Simulation summary

hcp Os
functional: DFT (PBEsol)
elastic Debye temperature: 484.4 K
experiment: Debye temperature 500 K (compiled low-temperature limit)

zinc-blende GaAs (space group F-43m), (001) in-plane biaxial strain of +4.5%
functional: DFT (PBEsol)
elastic Debye temperature: 319.0 K
experiment: unstrained GaAs (zincblende, F-43m): Debye temperature 344 K (300 K)

wurtzite ZnS (space group P63mc), at 7.5 GPa
functional: DFT (PBEsol)
elastic Debye temperature: 340.7 K
experiment: ZnS (phase not stated) at ambient pressure: Debye temperature 325 K (high-temperature limit)

CsCl-type MgAu
functional: r2SCAN meta-GGA
elastic Debye temperature: 226.8 K

MgZnTe2 (space group P-4m2), -4.5% biaxial strain in the (001) plane
functional: DFT (PBEsol)
elastic Debye temperature: 183.3 K

trigonal TaNbSi (space group P3m1)
functional: DFT (PBEsol)
elastic Debye temperature: 262.1 K

tetragonal ordered Ta0.5Nb0.5 (space group P4/nmm)
functional: r2SCAN meta-GGA
elastic Debye temperature: 243.8 K
experiment: Ta0.5Nb0.5 (alloy, Im-3m): Debye temperature 260 K (calorimetric, low-temperature specific heat)

TiAl3 (space group Fmmm)
functional: DFT (PBEsol)
elastic Debye temperature: 686.5 K
experiment: TiAl3 (I4/mmm): Debye temperature 681 K (single crystal, 295 K, from elastic constants, ultrasonic velocities)